Within PBEsol, MgHg2ZnSe4 (Pmm2) is found to have a unit-cell parameter a of 4.205 angstrom, a b of 4.216 angstrom, a cell parameter along the c axis of 11.97 angstrom, a crystal density of 6.310 g/cm³ and an average nearest-neighbor distance of 2.561 angstrom.
Within PBEsol, CdZn3S4 (P3m1) (+1.5% biaxial strain in the (0001) plane) is found to have a unit-cell parameter a of 3.916 angstrom, a cell parameter along the c axis of 25.23 angstrom, a crystal density of 4.330 g/cm³, an average nearest-neighbor distance of 2.346 angstrom, a min. S–1NN distance of 2.313 angstrom and a longest center-to-vertex distance in the S coordination polyhedron of 2.515 angstrom.
Within PBEsol, ScGaIn2N4 (#82) is found to have a unit-cell parameter a of 4.821 angstrom, a cell parameter along the c axis of 9.675 angstrom, a crystal density of 5.914 g/cm³, an average nearest-neighbor distance of 2.028 angstrom, a min. In–1NN distance of 2.156 angstrom and a longest center-to-vertex distance in the In coordination polyhedron of 2.170 angstrom.
Within PBEsol, ZnCu (#166) is found to have a unit-cell parameter a of 2.625 angstrom, a cell parameter along the c axis of 12.49 angstrom, a crystal density of 8.617 g/cm³, an average nearest-neighbor distance of 2.575 angstrom and a minimum nearest-neighbour distance for Cu of 2.575 angstrom. Experimentally, ZnCu (zhanghengite, Pm-3m) has a density of 8.32 g/cm³ (calculated from X-ray cell).
Within PBEsol, In3ScO6 (R3) is found to have a unit-cell parameter a of 5.464 angstrom, a cell parameter along the c axis of 14.50 angstrom, a crystal density of 6.449 g/cm³, an average nearest-neighbor distance of 2.104 angstrom, a min. O–1NN distance of 2.069 angstrom and a longest center-to-vertex distance in the O coordination polyhedron of 2.273 angstrom.
Within PBE, Ca3Mn2O7 (Cmcm) (-3.6% uniaxial strain along [001]) is found to have a unit-cell parameter a of 19.30 angstrom, a b of 5.450 angstrom, a cell parameter along the c axis of 5.100 angstrom, a crystal density of 4.237 g/cm³, an average nearest-neighbor distance of 2.003 angstrom and a min. Ca–1NN distance of 2.309 angstrom. Measurements on Ca3Mn2O7 (Cmcm) find a = 19.37, b = 5.27, c = 5.27 Å (diffraction, on the paper's own axes).
TiWSi2 (#26) (ε_[010] = -0.75%, uniaxial) was studied in r2SCAN, where its unit-cell parameter a equals 3.919 angstrom, its b equals 4.794 angstrom, its cell parameter along the c axis equals 6.069 angstrom, its crystal density equals 8.386 g/cm³, its average nearest-neighbor distance equals 2.474 angstrom and its min. W–1NN distance equals 2.502 angstrom.
Within r2SCAN, TaW3 (Ama2) is found to have a unit-cell parameter a of 5.105 angstrom, a b of 7.227 angstrom, a cell parameter along the c axis of 7.229 angstrom, a crystal density of 18.24 g/cm³ and an average nearest-neighbor distance of 2.624 angstrom.
Within PBE, Ni8CoFe2Mn (#12) is found to have a unit-cell parameter a of 8.720 angstrom, a b of 5.002 angstrom, a cell parameter along the c axis of 6.151 angstrom, a crystal density of 8.605 g/cm³, an average nearest-neighbor distance of 2.489 angstrom and a conventional-cell β of 90.63 °.
Within PBE, Mg2ZnO3 (Immm) is found to have a unit-cell parameter a of 3.029 angstrom, a b of 4.274 angstrom, a cell parameter along the c axis of 9.073 angstrom, a crystal density of 4.580 g/cm³ and an average nearest-neighbor distance of 2.122 angstrom.
hexagonal VBaSe3 (magnetic moments reversed on every other (0001) plane) was studied in PBE, where its unit-cell parameter a equals 7.065 angstrom, its cell parameter along the c axis equals 5.841 angstrom, its crystal density equals 5.593 g/cm³ and its average nearest-neighbor distance equals 2.723 angstrom. In experiments on VBaSe3 (P63/mmc), a = 6.999, c = 5.862 Å (295 K).
Within PBE, Nb2Li16N8O (#148) is found to have a unit-cell parameter a of 5.974 angstrom, a cell parameter along the c axis of 25.44 angstrom, a crystal density of 2.692 g/cm³, an average nearest-neighbor distance of 2.011 angstrom, a min. O–1NN distance of 1.968 angstrom and a longest center-to-vertex distance in the O coordination polyhedron of 2.040 angstrom. In the lab, it shows a = 5.984 Å (single crystal, single-crystal diffraction).
MoSnS3Se (#156) (under an applied pressure of 6 GPa) was studied in rVV10, where its unit-cell parameter a equals 3.498 angstrom, its cell parameter along the c axis equals 11.16 angstrom, its crystal density equals 5.475 g/cm³, its average nearest-neighbor distance equals 2.527 angstrom, its min. S–1NN distance equals 2.472 angstrom and its longest center-to-vertex distance in the S coordination polyhedron equals 2.543 angstrom.
NiCrO4 (Cmcm) was studied in r2SCAN, where its unit-cell parameter a equals 5.470 angstrom, its b equals 8.158 angstrom, its cell parameter along the c axis equals 6.108 angstrom, its crystal density equals 4.257 g/cm³, its average nearest-neighbor distance equals 1.713 angstrom and its min. Ni–1NN distance equals 1.975 angstrom. As measured, it has a = 5.484, b = 8.22, c = 6.127 Å (diffraction, on the paper's own axes).
Within r2SCAN, ordered Hg0.25Zn0.75Te (#156) (+1.5% isotropic strain within the (11-20) plane) is found to have a unit-cell parameter a of 4.424 angstrom, a cell parameter along the c axis of 14.73 angstrom, a crystal density of 6.114 g/cm³, an average nearest-neighbor distance of 2.693 angstrom, a min. Zn–1NN distance of 2.668 angstrom and a longest center-to-vertex distance in the Zn coordination polyhedron of 2.703 angstrom.
Within PBE, ZnPb2Te3 (#164) is found to have a unit-cell parameter a of 4.435 angstrom, a cell parameter along the c axis of 11.04 angstrom, a crystal density of 7.613 g/cm³ and an average nearest-neighbor distance of 3.105 angstrom.
FeMn2O4 (Imm2) was studied in PBE+U, where its unit-cell parameter a equals 6.197 angstrom, its b equals 6.289 angstrom and its cell parameter along the c axis equals 8.334 angstrom.
MoN (#194) was studied in PBE, where its unit-cell parameter a equals 2.860 angstrom, its cell parameter along the c axis equals 11.41 angstrom, its crystal density equals 9.034 g/cm³, its average nearest-neighbor distance equals 2.166 angstrom, its min. N–1NN distance equals 2.150 angstrom and its longest center-to-vertex distance in the N coordination polyhedron equals 2.215 angstrom. Experiment gives MoN (phase not stated) a density of 9180 kg/m³, or 9.18 g/cm³.
Within r2SCAN, ordered InP0.6As0.4 (#8) (ε_[010] = -2.4%, uniaxial) is found to have a unit-cell parameter a of 14.07 angstrom, a b of 4.133 angstrom, a cell parameter along the c axis of 10.41 angstrom, a crystal density of 5.119 g/cm³, an average nearest-neighbor distance of 2.566 angstrom and a min. As–1NN distance of 2.612 angstrom.
Within r2SCAN, NaSb (#14) (-2.4% isotropic strain within the (100) plane) is found to have a unit-cell parameter a of 6.838 angstrom, a b of 6.184 angstrom, a cell parameter along the c axis of 12.18 angstrom, a crystal density of 4.167 g/cm³, an average nearest-neighbor distance of 3.013 angstrom and a min. Na–1NN distance of 3.167 angstrom. Experimentally, NaSb (P21/c) has a = 6.8, b = 6.34, c = 12.48 Å (experimental cell quoted from Crystal Structures 1, on the paper's own axes). Experimentally, unstrained NaSb (monoclinic, P21/c) has a density of 4.03 g/cm³ (calculated from crystal structure).
Within PBEsol, SnTiPb2O6 (#38) is found to have a unit-cell parameter a of 3.995 angstrom, a b of 7.966 angstrom, a cell parameter along the c axis of 8.236 angstrom and a crystal density of 8.578 g/cm³.
Within PBE, Ni4CoSrAs3 (#63) is found to have a unit-cell parameter a of 3.730 angstrom, a b of 12.18 angstrom and a cell parameter along the c axis of 12.01 angstrom.
Within PBE, ordered Mg0.625Zn0.375S (#160) (under an applied pressure of 5 GPa) is found to have a unit-cell parameter a of 3.572 angstrom, a cell parameter along the c axis of 72.05 angstrom, a crystal density of 3.592 g/cm³, an average nearest-neighbor distance of 2.539 angstrom, a min. Mg–1NN distance of 2.543 angstrom and a longest center-to-vertex distance in the Mg coordination polyhedron of 2.615 angstrom.
Nb3HfN4 (#166) (under an applied pressure of 6 GPa) was studied in PBEsol, where its unit-cell parameter a equals 3.097 angstrom, its cell parameter along the c axis equals 30.38 angstrom, its crystal density equals 10.14 g/cm³, its average nearest-neighbor distance equals 2.186 angstrom, its min. N–1NN distance equals 2.170 angstrom and its longest center-to-vertex distance in the N coordination polyhedron equals 2.204 angstrom.
SrMn2As2 (P-3m1) (spins ferromagnetic) was studied in PBEsol, where its unit-cell parameter a equals 3.948 angstrom, its cell parameter along the c axis equals 7.262 angstrom, its crystal density equals 5.884 g/cm³ and its average nearest-neighbor distance equals 2.504 angstrom.
Within r2SCAN, In3Te2S (#164) is found to have a unit-cell parameter a of 4.284 angstrom, a cell parameter along the c axis of 10.42 angstrom, a crystal density of 6.331 g/cm³, an average nearest-neighbor distance of 2.966 angstrom, a min. S–1NN distance of 2.886 angstrom and a longest center-to-vertex distance in the S coordination polyhedron of 2.886 angstrom.
Within rev-vdW-DF2, GeBi2Sb2Te7 (#164) is found to have a unit-cell parameter a of 4.345 angstrom, a cell parameter along the c axis of 23.90 angstrom, a crystal density of 6.915 g/cm³ and an average nearest-neighbor distance of 3.059 angstrom.
TiMoRh3Co3 (P4mm) (+1.6% biaxial strain in the (001) plane) was studied in PBEsol, where its unit-cell parameter a equals 3.745 angstrom, its cell parameter along the c axis equals 7.218 angstrom, its crystal density equals 10.32 g/cm³, its average nearest-neighbor distance equals 2.540 angstrom, its min. Mo–1NN distance equals 2.473 angstrom and its longest center-to-vertex distance in the Mo coordination polyhedron equals 2.649 angstrom.
Within PBE, Ga7CCl12 (#148) (under an applied pressure of 8 GPa) is found to have a unit-cell parameter a of 12.26 angstrom, a cell parameter along the c axis of 8.634 angstrom, a crystal density of 4.103 g/cm³ and an average nearest-neighbor distance of 2.350 angstrom.
RuHgP2 (#160) was studied in r2SCAN, where its unit-cell parameter a equals 3.837 angstrom, its cell parameter along the c axis equals 19.46 angstrom, its crystal density equals 7.297 g/cm³, its average nearest-neighbor distance equals 2.292 angstrom, its min. Hg–1NN distance equals 2.517 angstrom and its longest center-to-vertex distance in the Hg coordination polyhedron equals 2.566 angstrom.
Within PBEsol, GeSb2Se2Te2 (R-3m) is found to have a unit-cell parameter a of 4.116 angstrom, a cell parameter along the c axis of 37.24 angstrom, a crystal density of 6.649 g/cm³ and an average nearest-neighbor distance of 2.875 angstrom.
ZnCdAl (P4mm) (-3% uniaxial strain along [110]) was studied in PBEsol, where its unit-cell parameter a equals 2.883 angstrom, its cell parameter along the c axis equals 6.432 angstrom, its crystal density equals 6.366 g/cm³, its average nearest-neighbor distance equals 2.663 angstrom, its min. Zn–1NN distance equals 2.661 angstrom and its avg. transverse strain εT equals 0.767 %.